Computed values

Compound; Space group; System; Functional; Result; observed
hexagonal ordered Ge1.5Si1.5N4; P-6; -2% biaxial strain in the (0001) plane; GGA-PBEsol; volume 11 A^3/atom; -
cubic TiSrO3; Pm-3m; -2% biaxial strain in the (111) plane; GW (G0W0@PBE); theoretical smallest valence-to-conduction band gap at the same k-point 3.619 eV; unstrained TiSrO3 (perovskite, Pm-3m): smallest direct gap 3.75 eV (ellipsometry)
rock-salt NaF; Fm-3m; at 6 GPa; HSE; theoretical VBM–CBM gap 9.3 eV; NaF (Fm-3m) at ambient pressure: band gap 11.5 eV (approximate value)
tetragonal SnZnLi2Se4; I-4; -; GGA-PBEsol; directional harmonic mean hole mass ⟨1/mh*⟩⁻¹ 0.411 mₑ; -